{"formula": "Rb2PbSnI6", "sg": "P4/mmm", "xc": "PET-MAD-S 1.6 (machine-learned potential)", "formation enthalpy [eV atom⁻¹]": -1.19}
{"formula": "Ba2LaNbO6", "sg": "C2/m", "case": "+1.5% biaxial strain in the (010) plane, other dimensions held", "xc": "PBEsol", "effective mass of electrons [m_e]": 0.79}
{"formula": "GeSiO4", "sg": "P63", "xc": "PBE+D3(BJ)", "effective mass of electrons [m_e]": 0.55}
{"formula": "Cd4ZnSe5", "sg": "Imm2", "xc": "PBE", "remark": "doubtful", "one-third of the trace of the high-frequency dielectric tensor": 7.906}
{"formula": "Sn2GeSe3", "sg": "P-3m1", "case": "+3% biaxial strain in the (10-10) plane", "xc": "PET-OMAD-S (machine-learned potential)", "strain energy per atom [meV per atom]": 9.865, "⟨σ_∥⟩ (tension positive) [GPa]": 2.136}
{"formula": "TiPtSi", "sg": "Pnma", "case": "on the lattice of ZrPtSi", "xc": "r2SCAN", "D(E) averaged from about 0.4 eV below to about 0.4 eV above E_F [states/eV per atom]": 0.480}
{"formula": "platinum monogermanide", "sg": "P-3m1", "xc": "SCAN", "remark": "doubtful: it relaxed to a cell whose proportions differ from the given one's by over 8%", "volume per atom [A^3/atom]": 20.5, "observed": "PtGe (Pnma): volume 16.08 Å³/atom (diffraction)"}
{"formula": "Au3InSn4", "sg": "P-3m1", "case": "-2.25% biaxial strain in the (11-20) plane, other dimensions held", "xc": "LDA", "D(E) averaged from about 0.4 eV below to about 0.4 eV above E_F [states/eV per atom]": 0.397, "strain energy per atom [meV per atom]": 12.40, "⟨σ_∥⟩ (tension positive) [GPa]": -4.003}
{"formula": "PtFe6Ge2O9", "sg": "I-42m", "xc": "r2SCAN", "magnetic moment per atom [μB/atom]": 0.00}
{"formula": "Li2OsFeN6", "sg": "R-3", "xc": "optB86b-vdW", "remark": "doubtful: it includes the strain energy of another functional's geometry", "formation enthalpy [eV atom⁻¹]": 0.58}
{"formula": "K2ZrWCl6", "sg": "P-3m1", "xc": "MACE-MPA-0 (machine-learned potential)", "remark": "doubtful: it relaxed to a cell whose proportions differ from the given one's by over 8%", "volume per atom [A^3/atom]": 25.2}
{"formula": "stannite Cu2CdSiTe4", "case": "+0.8% uniaxial strain along [110]", "xc": "PBEsol", "unit-cell edge length a [Å]": 6.123, "lattice parameter c [Å]": 11.72, "mass density [g/cm3]": 5.879, "mean nearest-neighbour distance [Å]": 2.584, "distance from silicon to the closest atom in its first coordination shell [Å]": 2.555, "distance from Si to its farthest first-shell neighbor [Å]": 2.557, "observed": "unstrained Cu2CdSiTe4 (stannite, I-42m): density 5.86 g/cm³ (300 K, X-ray); unstrained Cu2CdSiTe4 (tetragonal, I-42m): a = 6.101 Å"}